{"compound": "Ge1 Mg1 O6 Sc2", "space_group": "P2₁/c, No. 14", "method": "PBEsol", "shear modulus (Hill average) [GPa]": 92.57, "Young's modulus (Hill average) [GPa]": 236.5, "Poisson's ratio (Hill average)": 0.277, "longitudinal speed of sound in a polycrystal [km/s]": 7.980, "transverse speed of sound in a polycrystal [km/s]": 4.430}
{"compound": "Ba1 Ge1 O9 Si3", "space_group": "P6̄c2, No. 188", "method": "rigid-ion Morse (force field)", "shear modulus (Hill average) [GPa]": 58.40, "Young's modulus (Hill average) [GPa]": 150.5, "elastic constant C11 [GPa]": 194.9, "elastic constant C12 [GPa]": 57.56, "elastic constant C13 [GPa]": 79.99, "elastic constant C33 [GPa]": 259.9}
{"compound": "ordered NiSe₀.₅S₀.₅", "space_group": "P6̄m2, No. 187", "method": "MACE-MPA-0 (machine-learned potential)", "shear modulus (Hill average) [GPa]": 11.80, "Young's modulus (Hill average) [GPa]": 34.27, "elastic constant C11 [GPa]": 142.7, "elastic constant C12 [GPa]": 105.6, "elastic constant C13 [GPa]": 97.27, "elastic constant C33 [GPa]": 193.7}
{"compound": "intermetallic IrAgCu₄", "space_group": "Pm, No. 6", "method": "SevenNet-l3i5 (machine-learned potential)", "shear modulus (Hill average) [GPa]": 41.08, "Young's modulus (Hill average) [GPa]": 113.5}
{"compound": "cobalt bismuth sulfide Co₃Bi₂S₂", "space_group": "C2/m, No. 12", "method": "SevenNet-0 (machine-learned potential)", "shear modulus (Hill average) [GPa]": 9.95, "Young's modulus (Hill average) [GPa]": 26.81, "Poisson's ratio (Hill average)": 0.347, "longitudinal speed of sound in a polycrystal [km/s]": 2.326, "transverse speed of sound in a polycrystal [km/s]": 1.125, "elastic Debye temperature [K]": 139.0}
{"compound": "FeSe2", "space_group": "Pa-3", "method": "PBE+D3(BJ)", "shear modulus (Hill average) [GPa]": 110.2, "Young's modulus (Hill average) [GPa]": 260.9, "energy relative to the Pnnm structure [meV/atom]": 14.82, "Poisson's ratio (Hill average)": 0.183, "longitudinal speed of sound in a polycrystal [km/s]": 6.111, "transverse speed of sound in a polycrystal [km/s]": 3.805}
{"compound": "yttrium gallium nitride YGaN₂", "space_group": "P4/mmm, No. 123", "method": "MACE-MPA-0 (machine-learned potential)", "shear modulus (Hill average) [GPa]": 87.16, "Young's modulus (Hill average) [GPa]": 220.8, "elastic constant C11 [GPa]": 309.6, "elastic constant C12 [GPa]": 66.60, "elastic constant C13 [GPa]": 99.28, "elastic constant C33 [GPa]": 271.4}
{"compound": "iron nickel cadmium carbide Fe₃Ni₃Cd₂C₂", "space_group": "P4mm, No. 99", "method": "PET-OMat-S (machine-learned potential)", "shear modulus (Hill average) [GPa]": 68.02, "Young's modulus (Hill average) [GPa]": 180.0, "elastic constant C11 [GPa]": 287.0, "elastic constant C12 [GPa]": 117.9, "elastic constant C13 [GPa]": 107.5, "elastic constant C33 [GPa]": 285.4}
{"compound": "B1 PbSe", "method": "CHGNet 0.3.0 (machine-learned potential)", "shear modulus (Hill average) [GPa]": 4.21, "Young's modulus (Hill average) [GPa]": 12.14, "elastic constant C11 [GPa]": 41.34, "elastic constant C12 [GPa]": 30.92, "elastic constant C44 [GPa]": 3.65, "Poisson's ratio (Hill average)": 0.441, "measured": "shear modulus = 25.4 GPa, Young's modulus = 64.3 GPa (polycrystal, resonant ultrasound spectroscopy), C11 = 124 GPa (300 K), C12 = 19.3 GPa (rock salt, 298 K), C44 = 15.9 GPa (300 K), Poisson's ratio = 0.29 (300 K, ultrasonic pulse-echo)"}
{"compound": "HfZrN2", "space_group": "P-6m2", "method": "SevenNet-0 (machine-learned potential)", "shear modulus (Hill average) [GPa]": 105.4, "Young's modulus (Hill average) [GPa]": 278.1, "elastic constant C11 [GPa]": 382.1, "elastic constant C12 [GPa]": 189.8, "elastic constant C13 [GPa]": 174.6, "elastic constant C33 [GPa]": 481.9}
{"compound": "LuInAl2As4", "space_group": "P4/mmm", "method": "PET-OMAD-S (machine-learned potential)", "shear modulus (Hill average) [GPa]": 27.07, "Young's modulus (Hill average) [GPa]": 72.58, "elastic constant C11 [GPa]": 117.7, "elastic constant C12 [GPa]": 72.57, "elastic constant C13 [GPa]": 37.21, "elastic constant C33 [GPa]": 153.4}
{"compound": "SnPbSi6", "space_group": "R3m", "method": "LDA", "shear modulus (Hill average) [GPa]": 40.74, "Young's modulus (Hill average) [GPa]": 103.1, "elastic constant C11 [GPa]": 135.9, "elastic constant C12 [GPa]": 48.06, "elastic constant C13 [GPa]": 40.07, "elastic constant C33 [GPa]": 130.5}
{"compound": "Si-I", "method": "GFN1-xTB (tight binding)", "shear modulus (Hill average) [GPa]": 47.09, "Young's modulus (Hill average) [GPa]": 119.0, "elastic constant C11 [GPa]": 129.4, "elastic constant C12 [GPa]": 61.32, "elastic constant C44 [GPa]": 58.51, "Poisson's ratio (Hill average)": 0.264, "measured": "shear modulus = 66.6 GPa (isotropic aggregate from single-crystal elastic data), Young's modulus = 165 GPa, C11 = 166 GPa (diamond, single crystal, pure), C12 = 64 GPa (single crystal, 300 K), C44 = 79.6 GPa (diamond, single crystal, pure), Poisson's ratio = 0.28 (cubic)"}
{"compound": "Al2AsSb", "space_group": "P-4m2", "method": "PBE", "shear modulus (Hill average) [GPa]": 33.84, "Young's modulus (Hill average) [GPa]": 84.76, "elastic constant C11 [GPa]": 108.6, "elastic constant C12 [GPa]": 21.61, "elastic constant C13 [GPa]": 41.28}
{"compound": "titanium chromium nitride TiCr₃N₄", "space_group": "Pm3̄m, No. 221", "method": "PET-OMat-S (machine-learned potential)", "shear modulus (Hill average) [GPa]": 117.1, "Young's modulus (Hill average) [GPa]": 304.2, "elastic constant C11 [GPa]": 515.3, "elastic constant C12 [GPa]": 121.5, "elastic constant C44 [GPa]": 81.52, "Poisson's ratio (Hill average)": 0.299}
{"compound": "PbSrTi2O6", "space_group": "Fm-3m", "method": "PBEsol", "shear modulus (Hill average) [GPa]": 107.2, "Young's modulus (Hill average) [GPa]": 270.2, "elastic constant C11 [GPa]": 330.8, "elastic constant C12 [GPa]": 115.9, "elastic constant C44 [GPa]": 107.1}